{"compound": "CdIn4As4Se", "space_group": "#160", "method": "Boltzmann equation in r²SCAN+rVV10", "share of the lattice thermal conductivity that is tunnelling between modes at 300 K by the Boltzmann equation in r2SCAN [%]": 1.39, "ratio of the best direction's lattice thermal conductivity to the worst's at 300 K by the Boltzmann equation in r2SCAN": 1.32, "lattice thermal conductivity in its worst direction at 300 K by the Boltzmann equation in r2SCAN [W/(m K)]": 8.18, "mean width of the phonons, as a share of their frequency, at 300 K by the Boltzmann equation in r2SCAN [%]": 1.41, "mean lattice thermal conductivity in r2SCAN with dispersion forces at 300 K [W/(m K)]": 9.94}
{"compound": "HgGa4Sb4Te", "space_group": "#8", "system": "temperature: 300", "method": "r²SCAN+rVV10", "lattice thermal conductivity in its best direction at 300 K by the Boltzmann equation in r2SCAN [W/(m K)]": 4.16, "mean lattice thermal conductivity with one isotope of each element at 300 K by the Boltzmann equation in r2SCAN [W/(m K)]": 2.98, "share of the heat-carrying phonons' scattering that is by four-phonon collisions at 300 K by the Boltzmann equation in r2SCAN [%]": 23.1, "free path beyond which half of the heat is carried at 300 K by the Boltzmann equation in r2SCAN [nm]": 31.8, "lattice thermal conductivity along a at 300 K by the Boltzmann equation in r2SCAN [W/(m K)]": 2.53, "lattice thermal conductivity along b at 300 K by the Boltzmann equation in r2SCAN [W/(m K)]": 4.16}
{"compound": "InSb2Te4", "space_group": "#166", "method": "r²SCAN+rVV10, for the best-conducting or the mean polarisation", "photon energy at which transitions between bands give an ε2 of 1 for the best-conducting or the mean polarisation [eV]": 0.33}
{"compound": "Ca6Zn2In", "space_group": "#189", "method": "r²SCAN+rVV10", "shear modulus [GPa]": 15, "Young's modulus [GPa]": 37}
{"compound": "CdCrIO6", "space_group": "#149", "method": "r²SCAN+U", "bulk modulus [GPa]": 129}
{"compound": "NdNiSi3", "space_group": "#65", "method": "r²SCAN", "remark": "4f moments left out", "net magnetic moment [μB per atom]": 0.00}
{"compound": "CePtGa4", "space_group": "Cmcm", "method": "r²SCAN", "bulk modulus [GPa]": 90}
{"compound": "Sc3InN2", "space_group": "#194", "method": "r²SCAN with the coupling to phonons", "Sommerfeld coefficient γ in r2SCAN, with any correction for spin-orbit coupling [mJ/(mol K²)]": 6.33}
{"compound": "Tb2MgNi2(110)", "space_group": "#127", "system": "no spin", "method": "r²SCAN+rVV10", "surface energy [J/m²]": 1.42}
{"compound": "Cs3Au3As2", "space_group": "#166", "method": "a thermal average over PBEsol's bands (fitted to HSE06's, with spin-orbit coupling)", "holes' conductivity mass on HSE06's bands [mₑ]": 0.939}
{"compound": "MgO2", "space_group": "Pa-3", "method": "HSE06 with spin-orbit coupling", "band gap by HSE06 with spin-orbit coupling [eV]": 6.33, "topological band gap by HSE06 [eV]": 0.00}
{"compound": "Ti5FeSb2", "space_group": "I4/mcm", "method": "r²SCAN", "volume [Å³ per atom]": 17.4, "experiment": "volume 17.76 Å³/atom (diffraction)"}
{"compound": "Ba3Fe2Ge4O14", "space_group": "C2", "method": "r²SCAN+U", "net magnetic moment [μB per atom]": 0.00}
{"compound": "MnFeP2", "space_group": "#26", "method": "r²SCAN", "largest atomic moment [μB]": 2.03, "magnetisation [T]": 0.00, "size of the spin polarisation at Fermi level [%]": 0.00, "lead of parallel spins over the best other order [meV per magnetic atom]": -63}
{"compound": "NbI2Br2", "space_group": "#71", "method": "perturbation theory (r²SCAN)", "electronic permittivity, as AMSET was given it": 6.3}
{"compound": "BaTe2O6", "space_group": "Cmcm", "method": "r²SCAN", "lattice thermal conductivity in its best direction at 300 K by the Boltzmann equation in r2SCAN [W/(m K)]": 2.57}
{"compound": "Pr12Ni6Sb", "space_group": "#204", "method": "r²SCAN", "ratio of the second-greatest to the greatest of the three principal plasma energies": 1, "share of sunlight that a flat surface absorbs [%]": 42, "transmittance of daylight through a film 200 nm thick [%]": 0.00, "plasmonic quality −ε1/ε2 at 555 nm": 0.02, "reflectance at 555 nm [%]": 52, "contrast of the reflectance between polarisations at 555 nm [points]": 0}
{"compound": "FePtO4", "space_group": "#65", "method": "r²SCAN+U", "density [g/cm³]": 8.13, "energy above competing phases [meV/atom]": 21, "states at Fermi level [per eV per atom]": 0.41}
{"compound": "Zn3MoN4", "space_group": "Pmn21", "method": "r²SCAN", "lattice thermal conductivity in its best direction at 300 K by the Boltzmann equation in r2SCAN [W/(m K)]": 35.16, "rise in the lattice thermal conductivity in r2SCAN at 300 K with one isotope of each element [%]": 7.4}
{"compound": "orthorhombic La2Ti2O7", "space_group": "#36", "method": "r²SCAN", "highest vibration at Γ, without the longitudinal shift [cm⁻¹]": 815, "strongest Raman line between 120 and 400 cm⁻¹ [cm⁻¹]": 225, "scattering efficiency of the strongest Raman line between 120 and 400 cm⁻¹ [10⁻⁹ per cm and steradian]": 364.7, "share of the strongest Raman line between 120 and 400 cm⁻¹ in the spectrum's area [%]": 11, "scattering efficiency of all the Raman lines between 120 and 400 cm⁻¹, longitudinal ones aside [10⁻⁹ per cm and steradian]": 1779.2}
{"compound": "Ca2FeN2", "space_group": "#12", "method": "r²SCAN", "density [g/cm³]": 3.49, "energy above competing phases [meV/atom]": -27, "cohesive energy [eV/atom]": 4.58}
{"compound": "hexagonal YGaO3", "space_group": "#185", "method": "r²SCANh", "net magnetic moment [μB per atom]": 0.00}
{"compound": "CdAl4As4S", "space_group": "#160", "method": "r²SCAN", "density [g/cm³]": 3.94, "energy above competing phases [meV/atom]": -11, "cohesive energy [eV/atom]": 3.66}
{"compound": "Sn3WO6(10-10)", "space_group": "#173", "method": "r²SCAN+rVV10", "surface energy [J/m²]": 0.19}
{"compound": "Rh2TaGa", "space_group": "Fm-3m", "system": "(110) surface", "method": "PBEsol", "work function [eV]": 4.68}
{"compound": "LiMgPtGe", "space_group": "#216", "method": "PBEsol", "net magnetic moment [μB per atom]": 0.00}
{"compound": "double perovskite Sr2AlNbO6", "method": "r²SCAN+rVV10", "density [g/cm³]": 5.54, "energy above competing phases [meV/atom]": -67, "cohesive energy [eV/atom]": 6.52}
{"compound": "Th2SeI2(0001)", "space_group": "#166", "method": "r²SCAN+D4", "work function [eV]": 3.28}
{"compound": "W3Ge4", "space_group": "#139", "method": "the Boltzmann equation for a metal (r²SCAN, scaled by Ziman's formula, with PBEsol's spin-orbit correction)", "phonon-limited resistivity at 77 K by Ziman's formula in r2SCAN, with any correction for spin-orbit coupling [μΩ cm]": 6.96}
{"compound": "Au4InSb3", "space_group": "#65", "method": "r²SCAN+rVV10", "net magnetic moment [μB per atom]": 0.00}
{"compound": "ZrTiAs2(20-21)", "space_group": "#186", "method": "r²SCAN", "surface energy [J/m²]": 1.25}
{"compound": "Co3Ge2", "space_group": "Pmma", "method": "r²SCAN+DMFT at 600 K with a fixed double counting, paramagnetic, with an assumed rate for phonons", "remark": "with mostly assumed scattering", "resistivity at 600 K by DMFT [μΩ cm]": 75}